Within optPBE-vdW, a neutral V_Cd center (next to 1 Se and 3 Te) in Cd₄Hg₂Se₃Te₃ (Pm, No. 6) (24-atom cell, from the pure elements) (remark: doubtful: it includes the strain energy of another functional's geometry) is found to have a formation energy of 1.8 eV.

Within r²SCAN, Al₃As₅Ga₃N (Pm, No. 6) is found to have a density of states within about 0.4 eV of the Fermi level of 0.019 states/eV per atom.

Within PBEsol+SOC, a neutral V_Sc center in AlInN₄ScY (P2/m, No. 10) (32-atom cell) (remark: doubtful: the moment doesn't fit the electron count, so bands are partly filled on this k-mesh) is found to have a net spin moment of the cell of 2.229 μB, a largest spin moment on one atom of 0.203 μB and a largest orbital moment on one atom, in size of 0.001 μB.

Within PET-OMat-S (machine-learned potential), a (0001)-oriented surface of indium(I) selenide (P6₃/mmc, No. 194) (22.5 Å film) is found to have a surface energy of 0.2 J/m2.

ReS₂Se₆W₃ (Pm, No. 6) was studied in DFT-LDA, where its density of states within about 0.4 eV of the Fermi level equals 0.206 states/eV per atom.

Within GGA-PBEsol, a Se_S center in EuRbS₂ (R3̄m, No. 166) (1 in 14) is found to have a lattice constant a of 4.141 Å, a lattice constant c of 22.61 Å, a mean distance from the doped site to its 3 nearest neighbours of 2.906 Å and a change in volume per atom of 0.863 %.

Within r²SCAN, a Hf_Zr center in CrB-type AlZr (Cmcm, No. 63) (1 in 12) is found to have a density of states within about 0.4 eV of the Fermi level of 0.702 states/eV per atom.

Within HSE12s, a (100)-oriented surface of Ir₂SbSnSr (P4/nmm, No. 129) (6.6 Å film) (remark: doubtful: it includes the strain energy of another functional's geometry) is found to have a surface energy of 1.0 J/m2.

Within r²SCAN, a Sn_Ga center in ordered Sc₀.₅Ga₀.₅N (P3m1, No. 156) (1 in 9) is found to have a lattice constant a of 3.414 Å, a lattice constant c of 5.252 Å, a mean distance from the doped site to its 4 nearest neighbours of 2.148 Å and a change in volume per atom of 2.189 %.

Within r²SCAN+SOC, NiP₈Pd₁₅Y₄ (C2, No. 5) is found to have a density of states within about 0.4 eV of the Fermi level of 0.381 states/eV per atom.

A (112̄0)-oriented surface of InPY₂ (R3̄m, No. 166) (5.8 Å film) was studied in HSE, where its work function equals 3.2 eV.

Within GGA-PBEsol, Ba₃Ge₂Zn₄ (C2/m, No. 12) is found to have a density of states within about 0.2 eV of the Fermi level of 0.599 states/eV per atom, a shear modulus (Hill average) of 21.54 GPa, a Young's modulus (Hill average) of 55.10 GPa, a Poisson's ratio (Hill average) of 0.279, a longitudinal speed of sound in a polycrystal of 3.528 km/s and a transverse speed of sound in a polycrystal of 1.952 km/s.

Within r²SCAN, Sc₄ZnZr (P4/mmm, No. 123) is found to have a density of states within about 0.2 eV of the Fermi level of 1.148 states/eV per atom.

Within HSE, a (101̄0)-oriented surface of ruthenium monoboride (P6₃/mmc, No. 194) (4.9 Å film) is found to have a density of states within about 0.2 eV of the Fermi level of 0.381 states/eV per atom.

Within HSE, Mo₃TaTi₂ (P4mm, No. 99) (remark: doubtful: it includes the strain energy of another functional's geometry) is found to have a formation energy of -0.1 eV/atom.

A Sb_Cu center in Cu₃Sn (P6₃/mmc, No. 194) (1 in 18) was studied in GGA-PBEsol, where its density of states within about 0.4 eV of the Fermi level equals 0.285 states/eV per atom.

Te substituting for Si (site 4 of 5) in SiC (P3m1) (1 in 20) was studied in GGA-PBEsol, where its substitution energy equals 6.8 eV.

Within HSE, a neutral Se_Ga center in GaIn₂SeTe₂ (I4mm, No. 107) (30-atom cell) is found to have a density of states within about 0.4 eV of the Fermi level of 0.354 states/eV per atom.

An As_Te center (site 4 of 4) in TaTe₈V₃ (P6̄m2, No. 187) (1 in 24) was studied in rVV10, where its density of states within about 0.4 eV of the Fermi level equals 0.658 states/eV per atom, its spin polarisation near the Fermi level equals -8.10 % and its largest spin moment on one atom equals 1.042 μB.

A (001)-oriented surface of MgO₄Ru (P2/c, No. 13) (7.6 Å film) was studied in HSE, where its ionization energy equals 6.9 eV.

A neutral V_Ga center (site 4 of 5) in Al₂As₆Ga₅Sb (R3m, No. 160) (42-atom cell) was studied in r²SCAN, where its mean outward shift of the defect site's first shell of neighbours equals -0.181 Å and its largest shift of a host atom equals 0.203 Å.

Within HSE, N substituting for O (4-fold site) in CaTiO3 (Imma) (1 in 24) is found to have a calculated gap between filled and empty levels of 1.975 eV, a net spin moment of the cell of 1 μB and a largest spin moment on one atom of 0.663 μB.

A Mo_Al center (next to 6 Al and 8 Ru) in Al₃Ru₂ (I4/mmm, No. 139) (1 in 15) was studied in GGA-PBEsol, where its lattice constant a equals 3.072 Å, its lattice constant c equals 14.37 Å, its mean distance from the doped site to its 14 nearest neighbours equals 2.794 Å and its change in volume per atom equals 0.776 %.

A Li_Ag center (10-fold site) in Ag₃Te₂ (P2, No. 3) (1 in 18) was studied in r²SCAN, where its density of states within about 0.4 eV of the Fermi level equals 0.472 states/eV per atom.

In the lab, undoped ScVO4 (I41/amd) shows an optical gap of 3.49 eV (77 K, lowest band of the luminescence excitation spectrum). Within HSE03, an As_V center in zircon-type scandium vanadate (1 in 8) is found to have a calculated widest gap near the Fermi level of 4.145 eV and a calculated gap between filled and empty levels of 4.145 eV.

A neutral Cu_Y center in As₂CuO₂Y₂Zn (P4̄m2, No. 115) (32-atom cell) was studied in HSE, where its density of states within about 0.4 eV of the Fermi level equals 0.238 states/eV per atom.

Within GGA-PBEsol, a (101̄0)-oriented surface of GeTaW (P6̄2m, No. 189) (18.3 Å film) is found to have a density of states within about 0.2 eV of the Fermi level of 0.483 states/eV per atom.

A neutral V_F center (site 1 of 2) in CaIrO3-type sodium nickel fluoride (30-atom cell) was studied in OFR2 (remark: not the ground state), where its net spin moment of the cell equals 11 μB and its largest spin moment on one atom equals 1.698 μB.

CaRu2GeAs (I4mm) was studied in GGA-PBEsol, where its elastic constant C33 equals 166.4 GPa, its elastic constant C44 equals 51.87 GPa, its Poisson's ratio (Hill average) equals 0.282, its longitudinal speed of sound in a polycrystal equals 5.261 km/s, its transverse speed of sound in a polycrystal equals 2.900 km/s and its elastic Debye temperature equals 369.4 K.

Within GGA-PBEsol, a neutral Y_Cu center in Cu₄YZn₂ (I4/mmm, No. 139) (28-atom cell, from the pure elements) is found to have a formation energy of 1.5 eV.

Within r²SCAN, a (110)-oriented surface of CHf₂N (P4/nmm, No. 129) (11.4 Å film) is found to have a surface energy of 1.8 J/m2.

Al₃AsGaN₃ (P3m1, No. 156) was studied in r²SCAN, where its density of states within about 0.2 eV of the Fermi level equals 0.085 states/eV per atom.